First-principles data

Calculations on Cr1 Hf2 N4 Zr1 (Pmm2, no. 25) with DFT (PBEsol) yield a calculated VBM–CBM gap of 0.00 eV.
With DFT-LDA, we obtain for Mn2 Pd5 Pt1 (P4/mmm, no. 123) (remark: doubtful: it includes the strain energy of another functional's geometry) an E_form of -0.09 eV/atom.
Calculations on CsCl-type NiAl (+2% uniaxial strain along [111]) with DFT (PBEsol) yield a lattice parameter along the a axis of 2.874 Å, a volumetric mass density of 5.994 g cm⁻³, a mean NN distance of 2.476 Å, a shortest Ni–neighbor distance in the first coordination shell of 2.476 Å, a maximum first-shell Ni–neighbour separation r_max of 2.529 Å and an average Poisson strain of -0.402 %. In experiments on unstrained NiAl (Pm-3m), a = 2.88 Å and the density is 5.86 g/cm³.
With DFT (PBEsol), we obtain for Mo2 Si6 W1 (C222, no. 21) (+2% biaxial strain in the (010) plane) an E_strained − E_unstrained of 16.34 meV/atom and an average in-plane normal stress (+ tensile, − compressive) of 9.794 GPa.
With PET-OMAD-S (machine-learned potential), we obtain for Si7 Sn3 (I-4m2, no. 119) an E_form of 0.11 eV/atom.
With DFT (PBEsol), we obtain for Hf1 N3 Zr2 (P-3m1, no. 164) a bulk modulus B of 273 GPa.
With DFT (PBEsol), we obtain for Al3 O6 Y1 (R3, no. 146) (on the lattice of InAl3O6) (remark: doubtful) a directionally averaged hole effective mass (harmonic mean) of 1.978 m_e.
Calculations on Mg1 O3 Sn1 (Pm-3m, no. 221) with HSE06@PBE yield a calculated VBM–CBM gap of 2.35 eV. Experiment gives Mg1 O3 Sn1 (phase not stated) an optical gap of 3.38 eV (film, direct allowed, spray-deposited from 1:1 Mg:Sn solution, annealed at 500 C, Tauc plot).
With DFT-LDA, we obtain for Al3 In1 N4 (Pm-3m, no. 221) (-2% uniaxial strain along [110]) a volumetric mass density of 5.615 g cm⁻³, a mean NN distance of 2.090 Å, a shortest In–neighbor distance in the first coordination shell of 2.090 Å, a maximum first-shell In–neighbour separation r_max of 2.130 Å and an average Poisson strain of 0.412 %.
Calculations on zinc-blende ZnS (-1% uniaxial strain along [111]) with Stillinger-Weber (force field) yield a cell volume per atom of 19.7 Å3/atom. As measured, unstrained ZnS (F-43m) has a volume of 19.78 Å³/atom (diffraction).
Calculations on As2 O7 Zn2 (C2/m, no. 12) (-2.4% biaxial strain in the (010) plane) with PBE+D3(BJ) yield a CBM effective mass of 0.27 m_e.
Calculations on Zn4GeSiO8 (I-4) (+1.5% uniaxial strain along [001], other dimensions held) with DFT (PBEsol) (remark: doubtful) yield a directionally averaged hole effective mass (harmonic mean) of 2.900 m_e.
Calculations on HgZn3S2Te2 (P3m1) (-1% biaxial strain in the (0001) plane) with PET-OMAD-S (machine-learned potential) yield a cell volume per atom of 24.5 Å3/atom.
With HSE06@PBE, we obtain for O6 Sn1 Sr2 Zr1 (Fm-3m, no. 225) a calculated VBM–CBM gap of 5.96 eV.
With DFT (PBEsol), we obtain for Au1 Pd1 (R-3m, no. 166) (+2.4% biaxial strain in the (0001) plane) a density of states N(E) averaged over approximately EF ± 0.2 eV of 0.674 states/eV per atom, an average vF of 4.786 10⁵ m/s and an average in-plane normal stress (+ tensile, − compressive) of 5.582 GPa.
Calculations on Cr1 Mo1 N5 Nb3 (P3m1, no. 156) (at 6 GPa) with DFT (r2SCAN) yield a calculated VBM–CBM gap of 0.00 eV.
Calculations on Br4 Si1 (P-43m, no. 215) with r2SCAN+rVV10 yield a cell volume per atom of 34.4 Å3/atom. In experiments on Br4 Si1 (P21/c), the volume is 33.91 Å³/atom (147 K, diffraction).
Calculations on C2 Si1 Ta1 (P63mc, no. 186) with PET-MAD-S 1.6 (machine-learned potential) yield a lowest q = 0 optical phonon frequency ν_opt (minus sign if imaginary) of 71.03 1/cm.
Calculations on Al4 Ga4 N1 P7 (Cm, no. 8) with DFT (r2SCAN) yield a calculated Eg^dir of 0.548 eV.
With SCAN, we obtain for Co1 W1 (P-6m2, no. 187) (on the lattice of WRu) a density of states N(E) averaged over approximately EF ± 0.2 eV of 0.995 states/eV per atom, an average vF of 3.470 10⁵ m/s, a spin polarisation near the Fermi level of -22.56 % and a highest spin moment of any atom of 1.437 μB.
With DFT-LDA, we obtain for Co1 Fe3 Ni1 Pt1 (P3m1, no. 156) a cell volume per atom of 11.2 Å3/atom.
With DFT (r2SCAN), we obtain for C2 Hf1 Si1 (P3m1, no. 156) a static k value of 15.1.
With DFT (PBEsol), we obtain for NbTi3Si8 (Pmm2) a lattice parameter along the a axis of 3.520 Å, a b of 3.572 Å, a cell parameter along the c axis of 13.44 Å, a volumetric mass density of 4.534 g cm⁻³, a mean NN distance of 2.496 Å and a shortest Si–neighbor distance in the first coordination shell of 2.397 Å.
With DFT (PBEsol), we obtain for Ba2InSbO6 (R-3) (remark: doubtful) a mean NN distance of 2.187 Å.